First-principles data

## GaBAsSb [Pmm2], at 1.5 GPa
DFT-r2SCAN results
volume: 20 Å³/atom

## niobium vanadium fluoride NbVF6 [No. 139]
DFT-r2SCAN results
volume: 16 Å³/atom

## intermetallic ZrSc3Au4 [No. 107]
MACE-MPA-0 (machine-learned potential) results
volume: 20 Å³/atom

## Al1 As3 Ga4 N2 [No. 5], at 4 GPa
HISS results
volume: 16 Å³/atom

## platinum telluride PtTe [No. 166], -0.8% biaxial strain in the (0001) plane
optB88-vdW results
volume: 24 Å³/atom
measured: unstrained PtTe (R-3m): volume 22.65 Å³/atom (diffraction)

## intermetallic MoMnFeAl [No. 99], +1.2% biaxial strain in the (100) plane
MACE-MPA-0 (machine-learned potential) results
volume: 13 Å³/atom

## intermetallic Co2FeAl [No. 225], -3% biaxial strain in the (001) plane
EAM (force field) results
volume: 12 Å³/atom

## SeO3 (selenium trioxide) [No. 14]
rVV10 results
volume: 15 Å³/atom
measured: SeO3 (P-421c): volume 15.32 Å³/atom (diffraction)

## barium iron oxide BaFeO3 [No. 221], -0.75% biaxial strain in the (001) plane
DFT-r2SCAN results
volume: 12 Å³/atom
measured: unstrained BaFeO3 (R3m): volume 13.08 Å³/atom (293 K, diffraction)

## BaLaAgO4 [I4mm]
OFR2 results
volume: 15 Å³/atom

## C2 Ge1 In1 Ti4 [No. 187]
DFT-PBEsol results
volume: 14 Å³/atom

## As3 In5 N1 Sb1 [No. 160], at 2 GPa
DFT-PBEsol results
volume: 26 Å³/atom

## strontium mercury indium germanide SrHgIn2Ge [No. 107], -2.4% biaxial strain in the (110) plane
DFT-PBEsol results
volume: 25 Å³/atom

## Ba2 O7 Sb2 [No. 74]
r2SCAN+D3(BJ) results
volume: 15 Å³/atom

## intermetallic Sc2MoAl3 [No. 166]
DFT (LDA) results
volume: 17 Å³/atom

## cesium rubidium tin oxide CsRbSn2O3 [No. 166]
SCAN+rVV10 results
volume: 24 Å³/atom

## ordered Zr0.5Hf0.5NiGe2 [No. 99]
DFT-HSE06 results
volume: 16 Å³/atom

## Mo2N (dimolybdenum nitride) [No. 166]
MACE-MPA-0 (machine-learned potential) results
volume: 12 Å³/atom
measured: Mo2N (I41/amd): volume 11.76 Å³/atom (diffraction)

## La4CoIr3Ge4 [I-42m]
DFT-PBEsol results
volume: 21 Å³/atom

## zirconium titanium oxide ZrTi2O [No. 65]
DFT-r2SCAN results
volume: 15 Å³/atom

## wurtzite boron phosphide
optB88-vdW results
volume: 12 Å³/atom
measured: BP (F-43m): volume 11.77 Å³/atom (diffraction)

## Bi1 F1 Te1 [No. 156], -0.8% uniaxial strain along [11-20]
HSE06+D3 results
volume: 26 Å³/atom

## Pd2Ni2GeSi [P4mm]
r2SCAN-L results
volume: 13 Å³/atom

## TaV2Mo5 [I4/mmm]
r2SCAN+SOC results
volume: 15 Å³/atom

## Rh2ZnB2 [I4/mmm]
vdW-DF-C09 results
volume: 11 Å³/atom

## α′-Ag3In, -0.5% uniaxial strain along [111]
AM05 results
remark: doubtful: the k-mesh, or the interpolation on it, may be too coarse
volume: 18 Å³/atom
measured: unstrained Ag3In (Pm-3m): volume 17.79 Å³/atom (diffraction)

## Au2 Se1 Te2 [No. 12]
DFT-PBEsol results
volume: 23 Å³/atom

## rubidium iridium sulfide RbIrS2 [No. 166]
r2SCAN+rVV10 results
volume: 21 Å³/atom

## zirconium titanium telluride Zr2TiTe2 [No. 63]
r2SCAN+D3(BJ) results
volume: 24 Å³/atom

## Zr6CSb [R-3]
optB88-vdW results
volume: 21 Å³/atom

## GaAl2N3 [I-4m2], -3% biaxial strain in the (001) plane
DFT-PBEsol results
volume: 10 Å³/atom

## Mo4Pt [R-3m]
r2SCAN+SOC results
volume: 16 Å³/atom